r2SCAN run on WVLa2N4 (Pmma, No. 51), 2/2 SL finished: electronic density of states near the Fermi level (within about 0.4 eV) = 0.344 states/eV per atom
r2SCAN run on rutile-type zirconia finished: atomic volume = 12.9 Å3/atom; vs experiment: ZrO2 (P21/c): volume 11.73 Å³/atom (298 K, diffraction)
DD-r2SCANH run on Y2CuAgO4 (P-6m2), 1 + 1 superlattice finished: calculated energy gap = 3.94 eV
PBEsol run on Sc2SeSF2 (P4mm, No. 99), 1/1 SL finished: atomic volume = 14.1 Å3/atom
PBEsol run on Sn2Co4MnTi (P4/mmm, No. 123), 1/1 SL finished: magnetic moment = 0.88 μ_B/atom
LDA run on Li2TaNbFe2Sn2 (Pmn21), 2 + 2 superlattice (remark: doubtful) finished: hole effective mass (harmonic mean over directions) = 0.908 m_0
PBEsol run on barium zincate (R-3m, No. 166) finished: atomic volume = 21.7 Å3/atom; vs experiment: BaZnO2 (P3121): volume 16.84 Å³/atom (diffraction)
r2SCAN run on CoVSe3 (P21/m) finished: electronic density of states near the Fermi level (within about 0.4 eV) = 0.564 states/eV per atom
r2SCAN run on Pb2Si5Ge5 (P-1, No. 2), 2/2 SL finished: mass per unit volume = 5.276 g/cm^3, average distance from each atom to its closest neighbor = 2.437 Å, cell parameter a = 7.106 Å, unit-cell parameter b = 8.151 Å, cell parameter along the c axis = 9.977 Å, average bond length from Ge to its 4 closest atoms = 2.507 Å
vdW-DF-C09 run on tetragonal IrV finished: electronic density of states near the Fermi level (within about 0.4 eV) = 1.081 states/eV per atom
EAM (force field) run on Co2Ta2TiZr (Cmmm, No. 65), 1/1 SL finished: B0 = 146 GPa
HSE06+D3 run on Ga2Mg2S5, 2D sheet finished: calculated energy gap = 2.57 eV
sX-LDA run on SnAt2, 2D sheet, bilayer, one layer rotated by 180°, At directly above At finished: calculated energy gap = 1.85 eV
HSE06 run on Mg2CoZn3 (R-3m) finished: calculated energy gap = 0.00 eV
PET-OMat-S (machine-learned potential) run on CoVSiGe (P2_1/m, No. 11), 2/2 SL finished: B0 = 154 GPa
MN12-SX run on Cd2Pb2S3Se (R3m, No. 160) finished: calculated energy gap = 1.65 eV
PBEsol run on Co2Al (Fd-3m, No. 227) finished: magnetic moment = 0.78 μ_B/atom
PBEsol run on Hf2ZrSe (Cmcm, No. 63) finished: calculated energy gap = 0.00 eV
r2SCAN run on AlB2-type yttrium diboride finished: single-crystal elastic constant C33 = 355.3 GPa, single-crystal elastic constant C44 = 167.1 GPa, VRH Poisson's ratio = 0.142, aggregate compressional wave velocity VP = 8.647 km/s, speed of sound (shear waves, polycrystal) = 5.583 km/s, θD from elastic constants = 793.7 K
HSE06 run on Ga2NiCo (P4/mmm, No. 123), 3/3 SL finished: magnetic moment = 0.23 μ_B/atom
PBEsol run on CdHgTe2 (P4/nmm), 4 + 4 superlattice finished: atomic volume = 27.2 Å3/atom
SevenNet-0 (machine-learned potential) run on RhZr3Hf2 (R-3m, No. 166) finished: heat of formation = -0.11 eV/atom
r2SCAN run on Zn2AuCdY4 (Pmm2, No. 25), 1/1 SL finished: mass per unit volume = 7.017 g/cm^3, average distance from each atom to its closest neighbor = 3.084 Å, cell parameter a = 3.625 Å, unit-cell parameter b = 5.104 Å, cell parameter along the c axis = 10.18 Å, average bond length from Au to its 8 closest atoms = 3.120 Å
PET-OMat-S (machine-learned potential) run on CoLaSiP (P4/nmm, No. 129) finished: heat of formation = -0.95 eV/atom